DFT results

Compound & Symmetry & System & Functional & Remark & Result & measured \\
\hline
Al$_2$B$_6$Fe & C2/m, #12 & - & DFT (PBEsol) & - & N(E) within ~0.2 eV of E$_F$ 0.249 states/eV per atom; spin polarization P close to the Fermi level -12.35 %; highest spin moment of any atom 1.859 μ_B & - \\
Cs$_3$Sb (cesium antimonide) & P6$_3$/mmc, #194 & - & DFT (r2SCAN) & - & cell volume per atom 52 Å³ per atom & - \\
Al$_2$GaInO$_6$ & R3, #146 & R3 order with 62% unlike pairs & SevenNet-l3i5 (machine-learned potential) & - & E$_{form}$ -2.3 eV/atom & - \\
HfTlAlBi$_2$ & P$\bar{4}$m2, tetragonal & -2.4% (100) biaxial strain & rSCAN & - & N(E) within ~0.2 eV of E$_F$ 0.615 states/eV per atom & - \\
cubic strontium nickel molybdate & - & - & HSEsol & - & highest spin moment of any atom 1.703 μ_B & Sr2NiMoO6 (I4/m): ordered moment = 1.92 μB (for Ni, 2 K, neutron powder diffraction) \\
double perovskite cesium sodium lanthanum chloride & - & - & DFT (PBEsol) & - & K$_0$ 20 GPa & - \\
GaNi$_3$SbZn$_3$ & Amm2, #38 & at 8 GPa & DFT (PBEsol) & - & cell volume per atom 13 Å³ per atom & - \\
GdN$_2$Y & P$\bar{6}$m2, #187 & at 15 GPa & AM05+U & doubtful: so small a gap may close between the k-points & calculated VBM–CBM gap 0.1 eV & - \\
BaF$_4$Sr & P4/nmm, #129 & +0.5% biaxial strain in the (001) plane & DFT (PBEsol) & without LO-TO splitting & highest optical phonon frequency at Γ 350 1/cm & - \\
NPbSbZr & P3m1, #156 & - & DFT (PBEsol) & - & E$_{form}$ -0.6 eV/atom & - \\
Co$_2$O$_3$Sr & Cmmm, #65 & no spin & DFT (PBEsol) & - & N(E) within ~0.4 eV of E$_F$ 1.047 states/eV per atom & - \\
NaCl-type hafnium monoboride & - & - & PET-OMAD-S (machine-learned potential) & without LO-TO splitting & highest optical phonon frequency at Γ 494 1/cm & - \\
BCT-zinc oxide & - & - & DFT (LDA) & - & softest optical mode frequency at q = 0 (negative if unstable) 30.89 1/cm & - \\
PtTiZn$_2$ & Fm$\bar{3}$m, #225 & - & DFT (PBE) & - & mean Fermi speed 2.084 10⁵ m/s & - \\
Na2O & Fm-3m & +0.8% biaxial strain in the (110) plane & DFT (PBEsol) & - & ρ$_{calc}$ 2.409 g/cm^3; mean nearest-neighbour distance 2.394 Å; minimum first-shell coordination distance d$_{min}$ of Na 2.394 Å; maximum first-shell Na–neighbour separation r$_{max}$ 2.412 Å; relative change in the (110) interplanar spacing -0.501 % & unstrained Na2O (fluorite, Fm-3m): density = 2.39 g/cm³ (X-ray) \\
AuHO & Aem2, #39 & -2.4% biaxial strain in the (100) plane & CHGNet 0.3.0+D3(BJ) (machine-learned potential) & - & cell volume per atom 12 Å³ per atom & - \\